Computed values

Task: estimate the r²SCAN+D3(BJ) result for monoclinic CH7N7O4 (space group Pc, No. 7) (-3% isotropic strain within the (001) plane).
Answer: lattice parameter along the a axis 3.285 Å, b 7.062 Å, c lattice constant 14.31 Å, ρ_calc 1.818 g/cm³, mean nearest-neighbor separation 1.116 Å and minimum distance from O to its nearest neighbors 1.223 Å
When CH7N7O4 (Pc) is measured, a = 3.599 Å (single crystal, 293 K, single-crystal X-ray diffraction, on the paper's own axes).

Task: estimate the HSE06 result for hexagonal La3Zn4Si2 (space group P-62m, No. 189).
Answer: elastic tensor component C33 127.9 GPa, elastic tensor component C44 62.39 GPa and Poisson's ratio (Voigt–Reuss–Hill average) 0.315

Task: estimate the mTASK result for tetragonal TaSi3C2Ge2 (space group P-4m2, No. 115).
Answer: D(E) averaged from about 0.2 eV below to about 0.2 eV above EF 0.298 states/eV per atom

Task: estimate the HSE06 result for rhombohedral AgSbO2 (space group R-3m, No. 166).
Answer: mean atomic volume 15.8 Å3/atom

Q: What does MACE-MPA-0 (machine-learned potential) give for burnt lime (CaO) (-1.2% isotropic strain within the (110) plane)?
A: The strain energy per atom is 3.015 meV/atom and the average in-plane stress (σxx + σyy)/2 (tensile > 0) is -2.896 GPa.

Task: estimate the PET-OMat-S (machine-learned potential) result for orthorhombic Y2ScZn6Al6 (space group Fmmm, No. 69) (uniaxial strain ∥ [001]: +1.2%).
Answer: mean atomic volume 18.3 Å3/atom

Q: What does PBEsol give for tetragonal AgYPo2 (space group P4/mmm, No. 123)?
A: The mean atomic volume is 29.6 Å3/atom.

Q: What does SG4 give for orthorhombic LaSc2Si4 (space group Immm, No. 71)?
A: The mean atomic volume is 19.0 Å3/atom.

Task: estimate the HSE06 result for rhombohedral Sr2SbI (space group R-3m, No. 166).
Answer: mean atomic volume 40.4 Å3/atom

Q: What does PBEsol give for Pd5Ni4 (space group Immm) (spins alternating (100) planes)?
A: The calculated bandgap is 0.00 eV.

Q: What does SCAN give for tetragonal Cs3InF6 (space group I4/mmm, No. 139) (in the unit cell of Cs3TlF6)?
A: The calculated smallest direct gap is 5.850 eV.

Task: estimate the LDA result for cubic NiHf (space group Pm-3m, No. 221) (in the unit cell of NiTi).
Answer: K0 334 GPa

Q: What does MACE-MPA-0 (machine-learned potential) give for tetragonal Pt2SeO (space group P4/mmm, No. 123)?
A: The ΔHf is 0.37 eV per atom.

Task: estimate the r2SCAN result for cubic PtCo3 (space group Pm-3m, No. 221) (in the unit cell of PtCu3) (remark: without LO-TO splitting).
Answer: highest Γ-point phonon frequency 212 cm⁻¹

Task: estimate the r²SCAN+D3(BJ) result for orthorhombic Pt3MoSe6Te2 (space group Pmm2, No. 25).
Answer: mean atomic volume 22.0 Å3/atom

Q: What does vdW-DF2 give for tetragonal Pt5Ni (space group P4/mmm, No. 123) (ferromagnetic) (remark: doubtful)?
A: The magnetic moment per atom is 0.18 Bohr magnetons per atom.

Q: What does GFN1-xTB (tight binding) give for orthorhombic In5GaP5As (space group Pmm2, No. 25)?
A: The mean atomic volume is 25.9 Å3/atom.

Q: What does optB88-vdW give for trigonal Sr6Pt2Au (space group P-31m, No. 162) (biaxially strained by +2.4% in the (0001) plane, cell otherwise fixed) (remark: doubtful: the k-mesh, or the interpolation on it, may be too coarse)?
A: The D(E) averaged from about 0.2 eV below to about 0.2 eV above EF is 0.512 states/eV per atom.

Q: What does SevenNet-0 (machine-learned potential) give for tetragonal Mo7Pt (space group P4/mmm, No. 123)?
A: The ΔHf is -0.10 eV per atom.

Q: What does PET-OMat-S (machine-learned potential) give for hexagonal Hf3Ti3Ge2Si (space group P-62m, No. 189)?
A: The ΔHf is -0.71 eV per atom.

Task: estimate the r2SCAN result for tetragonal ordered In0.4Ga0.2Al0.4N (space group I-4m2, No. 119).
Answer: transverse acoustic velocity vT in polycrystalline form 3.941 km/s and Debye characteristic temperature from elastic data 563.5 K

Q: What does PET-OMat-S (machine-learned potential) give for NaAuTe2 (space group C2/m) (+1% biaxial strain in the (001) plane)?
A: The mean atomic volume is 33.3 Å3/atom.

Q: What does r²SCAN+D3(BJ) give for rhombohedral PtN2O2 (space group R-3m, No. 166) (uniaxial strain ∥ [1-100]: -1.2%) (remark: doubtful: two programs disagree under rev-vdW-DF2)?
A: The c lattice constant is 23.66 Å.

Q: What does PBEsol give for FeRh4AuGa2 (space group P4/mmm) (remark: without LO-TO splitting)?
A: The highest Γ-point phonon frequency is 254 cm⁻¹.